DFT results

Task: estimate the PBEsol0 result for trigonal ScIn<sub>2</sub>N<sub>3</sub> [P-3m1, No. 164] (-1.5% biaxial strain in the (0001) plane).
Answer: computed energy band gap 2.93 eV

Q: What does TASK give for Sn2TiS2Se4 [P-3m1] (+3% biaxial strain in the (0001) plane)?
A: The computed energy band gap is 0.49 eV.

Q: What does HSE06 give for TiNb3 [P4/nmm]?
A: The computed energy band gap is 0.00 eV.

Q: What does DD-RSH-CAM give for cubic MgPdF<sub>6</sub> [Fm-3m, No. 225]?
A: The computed energy band gap is 7.97 eV.

Q: What does r2SCAN give for SnHgCdMgO4 [Cm]?
A: The computed energy band gap is 0.00 eV.

Task: estimate the HSE06 result for hexagonal Li<sub>3</sub>Zn [P-6m2, No. 187].
Answer: computed energy band gap 0.00 eV

Q: What does HSE06 give for trigonal CsSrGaCl<sub>6</sub> [P312, No. 149]?
A: The computed energy band gap is 5.14 eV.

Q: What does PBEsol+D3 give for cubic Ga<sub>4</sub>AsBi<sub>3</sub> [P-43m, No. 215]?
A: The computed energy band gap is 0.00 eV.

Q: What does r2SCAN give for open-framework Si (Si24)?
A: The computed energy band gap is 0.70 eV.
Experimentally, it has a band gap of 1.3 eV (Si24, orthorhombic, direct, approximate value).

Task: estimate the HSE06 result for rhombohedral CdZnSSe [R3m, No. 160] (-4.5% uniaxial strain along [0001]).
Answer: computed energy band gap 1.83 eV
In the lab, Cd0.5Zn0.5S0.5Se0.5 (wurtzite, P63mc) shows a band gap of 2.45 eV (film, 300 K, optical transmission).

Q: What does HSE06 give for tetragonal K<sub>2</sub>Ca<sub>2</sub>BiAs [P4mm, No. 99] (-0.75% biaxial strain in the (001) plane)?
A: The computed energy band gap is 1.62 eV.

Task: estimate the TPSS result for Hf3CuAl3Si2 [P-62m].
Answer: computed energy band gap 0.00 eV

Q: What does HSE06 give for MgB2Se3S [Cm]?
A: The computed energy band gap is 2.31 eV.

Q: What does HSE12s+SOC give for rhombohedral Hf<sub>2</sub>ZnGa<sub>3</sub> [R-3m, No. 166]?
A: The computed energy band gap is 0.00 eV.

Task: estimate the r2SCAN result for B20 CoSi [P213] (+2.4% uniaxial strain along [110]).
Answer: computed energy band gap 0.00 eV

Q: What does HSE06 give for tetragonal Rb<sub>2</sub>SeCl<sub>4</sub>IBr [I4mm, No. 107]?
A: The computed energy band gap is 2.38 eV.

Task: estimate the HSE06 result for tetragonal Ta<sub>5</sub>Pd<sub>2</sub> [I4/mmm, No. 139].
Answer: computed energy band gap 0.00 eV

Task: estimate the HSE06 result for AgLu2AsSe2 [I-4m2] (on the lattice of AgIn2AsSe2).
Answer: computed energy band gap 1.83 eV

Task: estimate the HSE06 result for tetragonal InAsS<sub>4</sub> [I-4, No. 82].
Answer: computed energy band gap 3.04 eV

Task: estimate the HISS result for rhombohedral Ta<sub>4</sub>Mo [R-3m, No. 166].
Answer: computed energy band gap 0.00 eV

Q: What does vdW-DF-cx give for tetragonal Tl<sub>4</sub>BiSb<sub>3</sub> [I4/mmm, No. 139]?
A: The computed energy band gap is 0.00 eV.

Q: What does HSE06+D3 give for orthorhombic PH<sub>2</sub>F<sub>3</sub> [Cmcm, No. 63] (at 2 GPa)?
A: The computed energy band gap is 8.44 eV.

Task: estimate the LDA result for cubic W<sub>3</sub>Te [Pm-3n, No. 223] (on the lattice of Nb3Te).
Answer: computed energy band gap 0.00 eV

Q: What does DD-RSH-CAM give for monoclinic In<sub>4</sub>Al<sub>3</sub>P<sub>6</sub>Sb [Cm, No. 8] (+3% shear strain between [001] and [010])?
A: The computed energy band gap is 1.76 eV.